Simulation summary

SevenNet-0 (machine-learned potential) predicts that SrAuMnAs2 (I-4m2) has a formation energy of -0.53 eV atom⁻¹.

r²SCAN+D3(BJ) gives MgSnO2 (P4mm) a unit-cell parameter a of 3.815 Å, a c lattice constant of 4.735 Å, a ρ of 4.218 g/cc and a ⟨dNN⟩ of 2.035 Å.

PBE predicts that Cd7S5Se2 (R3m) has a unit-cell parameter a of 4.250 Å, a c lattice constant of 72.94 Å, a ρ of 4.826 g/cc, a ⟨dNN⟩ of 2.589 Å, a smallest first-neighbour distance of cadmium of 2.566 Å and a maximum first-shell Cd–neighbour separation r_max of 2.683 Å.

LDA predicts that AlGaInP3 (Imm2) has a formation energy of -0.41 eV atom⁻¹.

PBEsol predicts that AlGa2NP2 (P3m1) has a ρ of 3.896 g/cc, a ⟨dNN⟩ of 2.157 Å, a unit-cell parameter a of 3.639 Å, a c lattice constant of 9.010 Å and a d_avg (Ga site to first-shell neighbours) of 2.159 Å.

MACE-MPA-0 (machine-learned potential) predicts that tungsten mononitride (P6_3/mmc) has a volume of 9.9 A^3/atom. As measured, WN (P-6m2) has a volume of 10.23 Å³/atom (diffraction).

PBEsol gives Li2NaF3 (Immm) a maximum first-shell Na–neighbour separation r_max of 2.230 Å.

PET-OMat-S (machine-learned potential) gives ordered AlAs0.5Sb0.5 (R3m) ((0001) plane strained biaxially by +0.75%) a volume of 27.1 A^3/atom.

AM05+U predicts that CaIn2Se4 (I-4) has a calculated Eg (direct) of 1.782 eV.

PBE gives Hf3ZrSi4S4 (I4mm) a volume of 16.9 A^3/atom.

PET-OMAD-S (machine-learned potential) gives SnCdCu2Te4 (I-42m) a volume of 29.6 A^3/atom.

PBE+D3(BJ) gives ZrW2S6 (P3m1) ((0001) plane strained biaxially by -1.5%) a strain along the (0001) plane normal of 0.555 %.

PET-OMat-S (machine-learned potential) predicts that GaScYN3 (P3m1) has a volume of 12.0 A^3/atom.

PBEsol gives Pb2Ag2Au (Cmce) a volume of 22.2 A^3/atom.

r2SCAN gives hexagonal InNi2 (P6_3/mmc) (pressure: 6 GPa) a unit-cell parameter a of 4.222 Å, a c lattice constant of 5.121 Å, a ρ of 9.753 g/cc and a ⟨dNN⟩ of 2.479 Å. In experiments on InNi2 (NiAs type, P63/mmc) at ambient pressure, a = 4.2 Å.

MACE-MPA-0 (machine-learned potential) gives In3BN4 (P3m1) a formation energy of 0.21 eV atom⁻¹.